| Compound | Space group | Case | Functional | Remark | Result | experimental value |
|---|---|---|---|---|---|---|
| spinel CdAl2O4 | Fd-3m, cubic | - | PBEsol | - | arithmetic mean of the Voigt and Reuss shear moduli 69.29 GPa; VRH Young's modulus 185.0 GPa; elastic stiffness c11 239.8 GPa; elastic stiffness c12 160.1 GPa; elastic stiffness c44 100.3 GPa; Hill-averaged Poisson ratio 0.335 | - |
| Mg4Rh3Ni | R-3m, rhombohedral | neutral rhodium antisite on the nickel site (Rh(Ni)), vs. pure elements, 32 atoms/cell | SevenNet-0 (machine-learned potential) | - | formation enthalpy -0.47 eV | - |
| zinc-blende SiGe | F-43m | Nb substituting for Si, 1 in 27 | PBEsol | - | calculated gap between the highest occupied and lowest unoccupied levels 0.000 eV | - |
| Sc6ZnAl5 | Cmmm, orthorhombic | (010) surface, 7.1 Å thick film | MACE-MPA-0 (machine-learned potential) | - | surface energy σ 1.29 J m-2 | - |
| Ba5V5O14 | P-3m1, trigonal | calcium on the barium site (Ca(Ba)) (9-fold site), 1 out of 5 | PBEsol | - | mean density of states in a window of roughly ±0.4 eV centred on EF 0.395 states/eV per atom; spin polarization around the Fermi energy 45.01 %; total spin moment ms of the cell 5 μ_B; highest spin magnetic moment among all atomic sites 1.522 μ_B | - |
| Ag3Au3Sn4Sb4 | P-1 | - | OFR2 | - | mean density of states in a window of roughly ±0.4 eV centred on EF 0.413 states/eV per atom | - |
| SrPtCuAl5 | Imm2, orthorhombic | - | r²SCAN+SOC | - | mean density of states in a window of roughly ±0.4 eV centred on EF 0.262 states/eV per atom | - |
| Mg2Zn3Te5 | I-4m2 | - | HSE06 | - | calculated width of the largest electronic gap close to EF 2.430 eV; calculated gap between the highest occupied and lowest unoccupied levels 2.430 eV | - |
| ordered Ga0.8Al0.2As | I-4m2, tetragonal | neutral arsenic vacancy defect (v(As)) (site 1 of 3), supercell of 50 atoms | r²SCAN+D3(BJ) | - | calculated width of the largest electronic gap close to EF 0.631 eV; calculated gap between the highest occupied and lowest unoccupied levels 0.095 eV | Ga0.8Al0.2As (alloy, F-43m): band gap = 1.76 eV (film, low temperature, -400 mV bias, photocurrent onset) |
| TaSnSe4 | C2/m, monoclinic | - | r²SCAN+D3(BJ) | - | ΔHf -0.65 eV atom⁻¹ | - |
| Mg3La2Zn3 | R3m | - | PBEsol | without LO-TO splitting | ω_max(Γ) 238 1/cm | - |
| Hf3Rh3Ni2B | P-62m, hexagonal | neutral rhodium antisite on the hafnium site (Rh(Hf)), vs. pure elements, 27 atoms/cell | BEEF-vdW | doubtful: it includes the strain energy of another functional's geometry | formation enthalpy 1.22 eV | - |
| Ag3In | Pmmn, orthorhombic | (100) surface, 9.4 Å thick film | r2SCAN | - | surface energy σ 0.79 J m-2 | - |
| Tl2ZrSe3 | P21/m, monoclinic | - | PBEsol | - | frequency of the lowest Γ-point optical mode (negative values denote imaginary frequencies) 28.99 1/cm | - |
| SrCaTi2N4 | P4mm | neutral Sr interstitial, 32-atom cell | PBEsol | - | calculated width of the largest electronic gap close to EF 0.903 eV; calculated gap between the highest occupied and lowest unoccupied levels 0.000 eV | - |
| ordered Ba0.5Ca0.5Mn2Bi2 | Pm, monoclinic | - | r2SCAN | not the ground state | mean density of states in a window of roughly ±0.4 eV centred on EF 0.417 states/eV per atom; spin polarization around the Fermi energy 13.17 %; arithmetic mean of the Voigt and Reuss shear moduli 20.73 GPa; VRH Young's modulus 53.19 GPa; highest spin magnetic moment among all atomic sites 4.379 μ_B; energy relative to the composition-weighted average of CaMn2Bi2 and BaMn2Bi2 in their P21/m forms 12.53 meV per atom | - |
| Fe2CoSn | F-43m, cubic | lead on the tin site (Pb(Sn)), 1 out of 8 | r2SCAN | - | mean density of states in a window of roughly ±0.4 eV centred on EF 0.712 states/eV per atom; spin polarization around the Fermi energy -52.33 %; total spin moment ms of the cell 51.84 μ_B; highest spin magnetic moment among all atomic sites 2.970 μ_B | - |
| Ba3Mn2WO9 | P-3m1, trigonal | neutral manganese vacancy defect (v(Mn)), supercell of 30 atoms | HSE06 | doubtful | calculated width of the largest electronic gap close to EF 0.897 eV | - |
| Y8GeP3Te4 | R-3m, rhombohedral | neutral interstitial tellurium (Te(i)), supercell of 32 atoms | r2SCAN | - | mean density of states in a window of roughly ±0.4 eV centred on EF 0.322 states/eV per atom | - |
| PtAu | P4/mmm, tetragonal | - | r2SCAN | - | volume per atom 16.4 A^3/atom | - |
| Hg3S2F2 | I213 | - | r2SCAN | - | a 8.182 Å | a = 8.14 Å |
| Ni5GaBi | P4/mmm, tetragonal | - | r2SCAN | - | a 3.604 Å; unit-cell parameter c 7.239 Å | - |
| KNi2TeSe | Cmcm | - | LAK | - | mean density of states in a window of roughly ±0.4 eV centred on EF 0.812 states/eV per atom | - |
| CsLiCd3O4 | Cm, monoclinic | (010) surface, 7.5 Å thick film | LDA | - | surface energy σ 0.99 J m-2 | - |
| ordered PbCdSn2Te0.5S3.5 | Cm, monoclinic | - | PET-OMat-S (machine-learned potential) | - | volume per atom 27.0 A^3/atom | - |
| Hf4MoPd3 | P4/mmm, tetragonal | (110) surface, 11.5 Å thick film | r2SCAN | - | mean density of states in a window of roughly ±0.2 eV centred on EF 0.930 states/eV per atom | - |
| Au4Cu | C2/m | neutral H interstitial, 30-atom cell | r²SCAN+SOC | - | mean density of states in a window of roughly ±0.4 eV centred on EF 0.272 states/eV per atom | - |
| ordered Zr0.5Ti0.5O2 | P21, monoclinic | - | r2SCAN | - | volume per atom 10.4 A^3/atom | - |
| HNiOCl | P63mc | (11-20) surface, 6.6 Å film | r2SCAN | - | E_vac − E_VBM 6.79 eV | - |
| Al3P2Sb | P3m1, trigonal | sulfur on the phosphorus site (S(P)) (site 1 of 2), 1 out of 18 | PBEsol | doubtful | substitutional energy 0.05 eV | - |
| K2NiO2 | - | (110)-oriented slab, thickness ~11 Å, Fe replacing the outermost Ni atoms | HSE06 | - | E_vac − E_VBM 4.19 eV | - |
| SrPt3P | C2/m | Pd substituting for Pt (12-fold site), 1 in 18 | HSE06 | - | mean density of states in a window of roughly ±0.4 eV centred on EF 0.297 states/eV per atom | - |